First-principles data

aluminum antimonide (AlSb) [Pnnm] by r2SCAN+rVV10 => volume 29.7 Å³/atom; vs experimental value: AlSb (F-43m): volume 28.86 Å³/atom (diffraction)
CaNi$_2$PdO$_6$ [Cmmm] by r2SCAN+U => volume 10.4 Å³/atom
Sc$_5$O$_4$N [I4/m] by r2SCAN => volume 11.1 Å³/atom
Na$_2$AgPS$_4$ [P2$_1$] by r2SCAN => volume 22.9 Å³/atom
Ti$_3$Ag$_5$Au$_2$C$_2$ [P-3m1] by r2SCAN => volume 15.2 Å³/atom
Hf$_2$TiIr$_3$BiSb$_2$ [I-4m2] by r2SCAN => volume 20.7 Å³/atom
FeCo$_2$Ni$_3$Pt$_3$ [C2] by r2SCAN => volume 12.5 Å³/atom
LuMgHgAuS$_4$ [P2/m] by HSEsol => volume 24.1 Å³/atom
HfZrOs2 [P4/mmm] by r2SCAN => volume 17.3 Å³/atom
Gd$_3$NbO$_7$ [Ama2] by r2SCAN => volume 13.7 Å³/atom
zinc diphosphide (ZnP$_2$) [Pna2$_1$] by r2SCANh => volume 19.7 Å³/atom; vs experimental value: ZnP2 (P43212): volume 19.82 Å³/atom (diffraction)
LiGe$_3$N$_4$ [Aea2] by r2SCAN+rVV10 => volume 11.7 Å³/atom